With MACE-MPA-0 (machine-learned potential), we obtain for PtIrW₂ [Pmm2] (+1% [010] uniaxial strain) a strain energy of 2.219 meV/atom and a stress along the uniaxial loading direction (positive for tension) of 4.632 GPa.

With PET-OMat-S (machine-learned potential), we obtain for Heusler InNi₂Mg a lowest q = 0 optical phonon frequency ν_opt (minus sign if imaginary) of 127.0 cm-1.

With DFT (r2SCAN), we obtain for ordered Ba₀.₅Sr₀.₅Sn₀.₇₅Si₁.₂₅ [Cm] (biaxially strained by -2% in the (001) plane) a lattice parameter a of 12.84 angstrom, a length of lattice vector b of 4.178 angstrom, a unit-cell parameter c of 13.37 angstrom, a mass density of 4.721 g/cc, an average nearest-neighbor distance of 2.756 angstrom and a smallest first-neighbour distance of barium of 3.139 angstrom.

Calculations on a sheet of GeSe with DFT-PBE yield an ionisation energy of 4.2 eV.

Calculations on a freestanding sheet of BN with DFT-PBE yield an ionisation energy of 5.8 eV.

Calculations on CdInAlO4 [Imma] with MACE-MPA-0 (machine-learned potential) yield a cell volume per atom of 13 Å³/atom.

Calculations on Al₅GaP₆ [P3m1] with DFT-PBE (remark: without LO-TO splitting) yield an ω_max(Γ) of 469 cm-1.

With PET-OMat-S (machine-learned potential), we obtain for CuAl5 [R-3c] a cell volume per atom of 16 Å³/atom.

Calculations on zinc-blende MgTe with DFT-PBE yield a calculated bandgap of 2.3 eV. Measurements on it find a band gap of 3.6 eV.

Calculations on PdPt₃Ge₂Si₂ [Pm] with DFT (LDA) yield a cell volume per atom of 15 Å³/atom.

With DFT (r2SCAN), we obtain for SnCoCuAg [Pmm2] a cell volume per atom of 15 Å³/atom.

With rVV10, we obtain for ordered Rb₀.₅K₀.₅AlH₄ [Cmmm] a calculated minimum direct band gap of 2.671 eV.

Calculations on ilmenite-type SnMgO₃ with DFT (r2SCAN) (remark: without LO-TO splitting) yield an ω_max(Γ) of 640 cm-1.

Calculations on ordered SnSe₁.₂₅S₀.₇₅ [Cm] (+2% equibiaxial strain in (010), other strain components zero) with HSE06@PBE yield a calculated minimum direct band gap of 1.062 eV.

Calculations on AlCuCl₂Br₂ [Cm] (under uniaxial strain of +2% in the [010] direction, other dimensions fixed) with PET-OMat-S+D3(BJ) (machine-learned potential) yield a strain energy of 1.971 meV/atom and a stress along the uniaxial loading direction (positive for tension) of 1.327 GPa.

Calculations on ZnSiN₂ [P3m1] with revPBE yield a harmonic mean of the directional hole effective masses of 0.582 m_e, a Voigt–Reuss–Hill shear modulus of 84.60 GPa, a Young's modulus (Voigt–Reuss–Hill average) of 214.7 GPa, a C11 of 282.1 GPa and a C12 of 108.6 GPa.